## Mo4C (space group P4/mmm)
r2SCAN results
net magnetization: 0.00 μB/atom

## AlV2O4 (space group C2/m)
r2SCAN+U results
net magnetization: 0.00 μB/atom

## Fe2Pt (space group I4/mmm)
r2SCAN results
ρ: 12.83 g/cm^3
decomposition energy (negative if stable): 51 meV atom⁻¹
crystal binding energy relative to isolated atoms: 5.20 eV per atom
density of states at the Fermi level: 0.86 per eV per atom

## WSbO5 (space group P1)
r2SCAN+rVV10 results
ρ: 7.36 g/cm^3
decomposition energy (negative if stable): 25 meV atom⁻¹
crystal binding energy relative to isolated atoms: 5.62 eV per atom

## TiMnRuGa (space group F-43m)
r2SCAN+rVV10 results
theoretical band gap: 0.00 eV

## Mn4Ni3As4 (space group P-43m)
r2SCAN results
maximum local moment m_max: 3.91 μ_B
saturation magnetic polarisation Js: 1.11 T
magnitude of the spin polarisation P at the Fermi energy: 68 %
magnetic energy difference ΔE = E_other − EFM (lowest-energy other order): 55 meV per magnetic atom

## TaVSbTe6 (space group P3)
r2SCAN+rVV10 results
mean atomic volume: 29.4 Å^3/atom

## Mg5Si (space group P-3m1)
r2SCAN results
E_form: -0.01 eV per atom

## SnRuTeO7 (space group C2)
r2SCAN+rVV10 results
net magnetization: 0.00 μB/atom

## Co2ZnGe (space group Fm-3m)
r2SCAN results
compression modulus: 187 GPa

## Sc3TiMnP5 (space group P3m1)
r2SCAN+rVV10 results
remark: the magnetic order is undecided
maximum local moment m_max: 3.61 μ_B
saturation magnetic polarisation Js: 0.26 T
magnitude of the spin polarisation P at the Fermi energy: 15 %
magnetic energy difference ΔE = E_other − EFM (lowest-energy other order): 0.0 meV per magnetic atom

## CoPt2Te4 (space group P-3m1)
r2SCAN+rVV10 results
mean atomic volume: 23.2 Å^3/atom

## U2TiC2 (space group C2)
r2SCAN results
mean atomic volume: 13.7 Å^3/atom

## TiB (space group Pnma)
the RPA on a reaction (on r2SCAN's orbitals) results
RPA-calculated energy liberated on incorporation of H2: 1.18 eV per molecule

## Fe3Ni (space group Pm-3n)
r2SCAN results
shear modulus μ: 103 GPa
E-modulus: 261 GPa

## Fe2VO5 (space group P-1)
r2SCAN+U results
compression modulus: 127 GPa

## FePO4 (space group P-1)
r2SCAN+U results
compression modulus: 76 GPa
measured: FePO4 (P3121): bulk modulus 24.2 GPa (high-pressure neutron powder diffraction)

## Ba2Ni2O5 (space group I41/amd)
HSE06 results
theoretical band gap: 2.82 eV

## Ba3MgO4 (space group P-6m2)
r2SCAN results
E_form: -2.60 eV per atom

## Mn3FeIr2 (space group Imma)
r2SCAN results
E_form: -0.32 eV per atom

## Hf5CuAs3 (space group P63/mcm)
r2SCAN results
net magnetization: 0.00 μB/atom

## Sn2VO5 (space group Pc)
r2SCAN+U+rVV10 results
ρ: 6.23 g/cm^3
decomposition energy (negative if stable): 16 meV atom⁻¹

## VTe (space group P63/mmc)
r2SCAN+rVV10 results
ρ: 6.45 g/cm^3
decomposition energy (negative if stable): 63 meV atom⁻¹
crystal binding energy relative to isolated atoms: 4.26 eV per atom

## HfSe2S (space group P21/m), (1 0 -2)-oriented surface
r2SCAN+rVV10 results
specific surface energy: 0.29 J/m²